First-principles data

compound; space group; system; method; remark; result; observed
tetragonal PdAl6; P4/mmm, No. 123; -; HSE06; -; formation energy from the elements -0.3 eV per atom; -
rhombohedral LiYbSe2; R-3m, No. 166; -; r2SCAN; 4f levels left out; hole effective mass (harmonic mean over directions) 0.681 mₑ; -
rhombohedral UCo3; R-3m, No. 166; -; PBEsol; -; "lattice constant a 4.712 Å; c 23.71 Å; ρ 13.60 g/cm^3; nearest-neighbor distance averaged over all atoms 2.453 Å; minimum distance from U to its nearest neighbors 2.720 Å; maximum first-shell bond length around uranium 3.330 Å"; a = 4.849, c = 24.317 Å (PuNi3 type, X-ray diffraction)
tetragonal MgScAlTe4; I-4, No. 82; uniaxial [110] strain of -0.5%; HSE06; -; average electron effective mass 0.50 mₑ; -
wurtzite cadmium(II) telluride; P6_3mc, No. 186; -; HSE06; -; atomic volume 35 Å3/atom; CdTe (F-43m): volume = 34.01 Å³/atom (diffraction)
monoclinic ordered LiSn0.5Ge0.5Te2; Cm, No. 8; -; SevenNet-0 (machine-learned potential); -; incompressibility 18 GPa; -
triclinic C4H24Cl2N8NiO8Se4; P-1, No. 2; fixed C4H24Cl2N8NiO8S4 cell; r2SCAN+rVV10; -; "hole effective mass (harmonic mean over directions) 2.410 mₑ; highest spin magnetic moment among all atomic sites 1.578 Bohr magnetons"; -
trigonal diterbium trioxide; P-3m1, No. 164; biaxially strained by +1% in the (0001) plane; PBEsol; -; strain perpendicular to the (0001) plane -1.197 %; -
tetragonal Ba6Bi3S2; I4/mmm, No. 139; -; r2SCAN; -; "N(E) within ~0.4 eV of EF 0.453 states/eV per atom; single-crystal elastic constant C11 52.43 GPa; single-crystal elastic constant C12 16.75 GPa; single-crystal elastic constant C13 17.09 GPa; single-crystal elastic constant C33 40.40 GPa; single-crystal elastic constant C44 -6.27 GPa"; -
Nb2MoTe6; C2/m; -1% biaxial strain in the (100) plane; r2SCAN+D3(BJ); -; "lattice constant a 17.62 Å; cell length b 3.598 Å; c 7.997 Å; ρ 7.355 g/cm^3; nearest-neighbor distance averaged over all atoms 2.719 Å; minimum distance from Nb to its nearest neighbors 2.648 Å"; -
ZrMo3Se6Te2; P3m1; -; MS-PBEl; -; theoretical band-gap energy 0.0 eV; -
trigonal TiSn3S8; P3m1, No. 156; -; r2SCAN+D3(BJ); -; theoretical minimum direct band gap 0.890 eV; -
ZrV2C2; Immm; -; SCAN+rVV10; doubtful: it includes the strain energy of another functional's geometry; formation energy from the elements -0.8 eV per atom; -
tetragonal carbon diselenide; P4_2/mnm, No. 136; -; PBEsol+D3; doubtful: it relaxed to a cell whose proportions differ from the given one's by over 8%; theoretical band-gap energy 2.0 eV; -
C6H8Cl6Cu2N4; P-1; -0.8% biaxial strain in the (001) plane; r2SCAN+D4; not the ground state; highest spin magnetic moment among all atomic sites 0.581 Bohr magnetons; -
CuIn3As2Se2; P-4m2; -; PBEsol; -; incompressibility 59 GPa; -
AlB2-type TaB2; P6/mmm; -; r2SCAN-L; -; atomic volume 9 Å3/atom; volume = 8.81 Å³/atom (diffraction)
orthorhombic SrCaBeP2; Cmc2_1, No. 36; -; r2SCAN; -; "ρ 3.002 g/cm^3; nearest-neighbor distance averaged over all atoms 2.574 Å; lattice constant a 4.027 Å; cell length b 15.70 Å; c 6.951 Å; average nearest-neighbor distance at the 4-coordinate Be site 2.404 Å"; -
rhombohedral Mn6Te5S; R3, No. 146; uniaxial [11-20] strain of +0.8%; LDA; -; highest spin magnetic moment among all atomic sites 4.239 Bohr magnetons; -
tetragonal Sc4ZrFe5; P4/mmm, No. 123; -; HSE06; doubtful: it relaxed to a cell whose proportions differ from the given one's by over 8%; net magnetic moment μ 1.2 μB/atom; -
triclinic ordered InAs0.4P0.4Sb0.2; P1, No. 1; P1 site ordering, fraction of unlike pairs = 44%; MS1; doubtful: it includes the strain energy of another functional's geometry; formation energy from the elements -0.2 eV per atom; -
orthorhombic LaFeCuAl5; Imm2, No. 44; applied [001]–[010] shear of +6.75%; optB88-vdW; -; "N(E) within ~0.2 eV of EF 0.527 states/eV per atom; energy difference ΔE with respect to the unstrained lattice 12.10 meV atom⁻¹; tangential stress 3.199 GPa"; -
rhombohedral CsTmO2; R-3m, No. 166; -; HSE06; -; net magnetic moment μ 0.5 μB/atom; -
trigonal GaGeS3; P-31m, No. 162; -; rev-vdW-DF2; -; "single-crystal elastic constant C13 7.90 GPa; single-crystal elastic constant C33 34.67 GPa; single-crystal elastic constant C44 3.93 GPa; VRH Poisson's ratio 0.299"; -